| Crystal | Symmetry | Theory | Average volume per atom [Å³/atom] | measured |
|---|---|---|---|---|
| monoclinic Mn5Ga6 | C2/m | r2SCAN meta-GGA | 15.0 | - |
| tetragonal Sr2CuO2Se | P4/mmm | r2SCAN meta-GGA | 17.7 | - |
| cubic BiCu7O12 | Im-3 | r2SCAN+U | 9.7 | - |
| trigonal Ti3TaIn2C2 | P3m1 | r2SCAN meta-GGA | 15.1 | - |
| trigonal Mg4O3(OH)2 | P-3m1 | r2SCAN+rVV10 | 8.5 | - |
| NiAs-type IrSn | - | r2SCAN meta-GGA | 19.4 | volume = 19.05 Å³/atom (diffraction) |
| monoclinic AgMgGaSe3 | Cm | r2SCAN+rVV10 | 25.1 | - |
| triclinic Li9V5Si2O16 | P-1 | r2SCAN+U | 8.5 | - |
| spinel CdCr2S4 | Fd-3m | r2SCAN meta-GGA | 19.4 | volume = 19.05 Å³/atom (diffraction) |
| cubic Ru2MnAl | Fm-3m | r2SCAN meta-GGA | 13.1 | - |
| WRu5Si4 | R-3m | r2SCAN meta-GGA | 13.0 | - |
| tetragonal LiBaN | P42/mmc | r2SCAN meta-GGA | 20.6 | - |
| clinopyroxene CaFeSi2O6 | - | r2SCAN+U | 11.3 | volume = 11.27 Å³/atom (diffraction) |
| SbSiSe | C2/m | r2SCAN+rVV10 | 27.8 | - |
| AlTi2O5 | Cmc21 | r2SCAN+U | 11.0 | - |
| tetragonal YV2Ga4 | I4/mmm | r2SCAN meta-GGA | 16.6 | - |
| monoclinic SiTeS | P21/c | r2SCAN meta-GGA | 31.3 | - |
| orthorhombic Sc2CoP | Amm2 | r2SCAN meta-GGA | 16.7 | - |
| monoclinic Ca3Mo2O7 | Cc | r2SCAN+U+rVV10 | 12.6 | - |
| cubic HfCo | Pm-3m | r2SCAN meta-GGA | 15.8 | - |
| tetragonal TaMn2Al5 | I4/mmm | r2SCAN meta-GGA | 14.5 | - |
| monoclinic NbSbTe | C2/m | r2SCAN+rVV10 | 23.9 | - |
| A15 Mo3Os | - | OFR2 | 15.2 | volume = 15.33 Å³/atom (diffraction) |
| Ta4Nb2C5 | C2/m | r2SCAN meta-GGA | 12.0 | - |
| hexagonal Ti5NiSb3 | P63/mcm | r2SCAN meta-GGA | 17.3 | - |
| In2AlAs3 | Cc | r2SCAN meta-GGA | 26.4 | - |
| orthorhombic Th4BS3 | Cmmm | r2SCAN meta-GGA | 23.4 | - |
| monoclinic Zn2Sb2O7 | C2/c | HSE06 hybrid DFT | 14.5 | - |
| FeMo3S4 | P-1 | r2SCAN meta-GGA | 17.0 | volume = 16.79 Å³/atom (diffraction) |
| Cr4Al | R-3m | r2SCAN meta-GGA | 13.2 | - |
| orthorhombic Rb2LaNb2O7 | Cmcm | r2SCAN meta-GGA | 15.2 | - |
| tetragonal ordered Ba0.875Sr0.125TiO3 | I4mm | r2SCAN+U | 12.8 | - |